Computed values

hybrid DFT (HSE06) gives alpha-bismuth(III) oxide (space group P2₁/c) (+4.5% biaxial strain parallel to (001)) a calculated E_g of 3.35 eV. Measurements on unstrained Bi2O3 (α, monoclinic, P21/c) find a band gap of 2.8 eV.
TPSS predicts that MoAg (space group Pm3̄m) has a calculated E_g of 0.00 eV.
DFT (LDA) predicts that C7H5N (space group Pc) has a calculated E_g of 3.38 eV.
HSE03 predicts that vacancy-ordered double perovskite rubidium hexachlorostannate has a calculated E_g of 3.61 eV. As measured, Rb2SnCl6 (Fm-3m) has an optical gap of 4.42 eV (powder, diffuse reflectance).
hybrid DFT (HSE06) gives Ta₂Se₃ (space group P2₁/m) (-0.75% biaxial strain parallel to (100)) a calculated E_g of 0.00 eV.
B3LYP gives Ba₃GeS₄ (space group P4/mmm) a calculated E_g of 2.45 eV.
hybrid DFT (HSE06) predicts that Ti5NbC3 (space group P31m) has a calculated E_g of 0.00 eV.
HSE06+D3 gives InSe (space group C2/m) (-1.5% biaxial strain in the (100) plane, other dimensions held) a calculated E_g of 2.00 eV. Experiment gives unstrained InSe (phase not stated) a band gap of 1.32 eV (0 K).
BEEF-vdW gives Ti₃NbRu₃Co (space group Amm2) a calculated E_g of 0.00 eV.
DFT-PBEsol gives IrCo3Ni (space group Imm2) (+2% biaxial strain in the (010) plane) a calculated E_g of 0.00 eV.
DFT (r2SCAN) predicts that Au2CdGeS4 (space group Pmn21) (+0.8% biaxial strain in the (100) plane) has a calculated E_g of 1.40 eV.
r²SCANh predicts that barium dititanate (space group C2/m) (sheared by +3.38% between the [100] and [010] axes) (remark: doubtful: the cells may differ in a second way, such as a distortion that only some of them made, so their differences needn't come from the stated change) has a calculated E_g of 3.29 eV. In experiments on unstrained BaTi2O5 (C2), the band gap is 3.4 eV (single crystal, optical absorption edge).
BEEF-vdW predicts that WPtS3Te (space group P3m1) has a calculated E_g of 0.00 eV.
TPSSh predicts that AsRhF₆ (space group R3̄) has a calculated E_g of 2.58 eV.
hybrid DFT (HSE06) gives BaPbNCl (space group Pmm2) (at 6 gigapascals) a calculated E_g of 0.00 eV.
MN12-SX predicts that L12 Ni3Fe (space group Pm-3m) has a calculated E_g of 0.00 eV.
hybrid DFT (HSE06) gives CsRb₂RhO₄ (space group I4̄m2) (-3% axial strain along [001] at fixed cross-section) a calculated E_g of 1.30 eV.
hybrid DFT (HSE06) predicts that LaZnGa (space group P63/mmc) has a calculated E_g of 0.00 eV.
DFT (LDA) predicts that NpSn₃ (space group Pm3̄m) has a calculated E_g of 0.00 eV. As measured, it has a band gap of 0 eV (a metal, no gap).
rSCAN predicts that β-vanadium(V) oxide has a calculated E_g of 1.69 eV. Experiment gives V2O5 (Pmmn) a band gap of 2.34 eV.
B3PW91 gives Cu₄Cd₂Ge₂SeSTe₆ (space group Cm) (-1.5% biaxial strain parallel to (001)) a calculated E_g of 0.94 eV.
SCAN predicts that NiAs-type zirconium monotelluride has a calculated E_g of 0.00 eV.
DFT-PBEsol gives CsMoSeO6 (space group P312) (on the lattice of CsMoTeO6) a calculated E_g of 0.00 eV.
HLE17 gives Pt₅S₈Se₂ (space group P3̄m1) (+1% uniaxial strain parallel to [11̄00]) a calculated E_g of 0.53 eV.